Computed values

Experimentally, RuAl (Pm-3m) at ambient pressure has a volume of 13.39 Å³/atom (diffraction). We ran PET-MAD-S 1.6 (machine-learned potential) on B2 ruthenium aluminide (at a pressure of 12 GPa) and found that its cell volume per atom is 12.6 Å^3/atom.
We ran rSCAN on NbRu$_2$Co (space group P4/mmm) and found that its cell volume per atom is 13.7 Å^3/atom.
In experiments on Si3N4 (P63/m) at ambient pressure, the volume is 10.39 Å³/atom (200 K, diffraction). When beta-silicon nitride (at a pressure of 20 GPa) is calculated with GFN1-xTB (tight binding), the cell volume per atom is 10.4 Å^3/atom.
When Sr$_2$MnCoO$_6$ (space group P4/mmm) (under biaxial strain of -1.6% in the (100) plane) is calculated with MACE-MPA-0 (machine-learned potential), the cell volume per atom is 11.5 Å^3/atom.